{"compound": "As2 Co2 Sr1", "space_group": "I4/mmm, tetragonal", "method": "r²SCAN", "volume [Å³/atom]": 18}
{"compound": "Ca2 O5 Y2", "space_group": "Cmce, orthorhombic", "method": "HSE06", "volume [Å³/atom]": 13}
{"compound": "Ag2 Ga9 Y3", "space_group": "Immm, orthorhombic", "method": "r²SCAN", "volume [Å³/atom]": 19}
{"compound": "Ag1 Co3 Ni1 O8", "space_group": "C2/m, monoclinic", "method": "r2SCAN+U", "volume [Å³/atom]": 11}
{"compound": "WC-type VN", "space_group": "P-6m2", "method": "r²SCAN", "volume [Å³/atom]": 8, "expt.": "VN (Fm-3m): volume 8.82 Å³/atom (293 K, diffraction)"}
{"compound": "Ga2 Ti1 Zn1", "space_group": "P4/mmm, tetragonal", "method": "r²SCAN", "volume [Å³/atom]": 15}
{"compound": "C3 Ti2 W2", "space_group": "C2/m, monoclinic", "method": "r²SCAN", "volume [Å³/atom]": 11}
{"compound": "In1 Te3 Y4", "space_group": "Cmmm, orthorhombic", "method": "r2SCAN+rVV10", "volume [Å³/atom]": 29}
{"compound": "Pt1 Sb1 Tm1", "space_group": "F-43m, cubic", "method": "optB86b-vdW", "volume [Å³/atom]": 23}
{"compound": "C1 Dy3 S2", "space_group": "Immm, orthorhombic", "method": "r²SCAN", "volume [Å³/atom]": 20}
{"compound": "Cu1 Na1 Sn2", "space_group": "Cmcm, orthorhombic", "method": "r²SCAN", "volume [Å³/atom]": 24}
{"compound": "Zn4Se3S", "space_group": "I-42m", "method": "r2SCAN+rVV10", "volume [Å³/atom]": 22}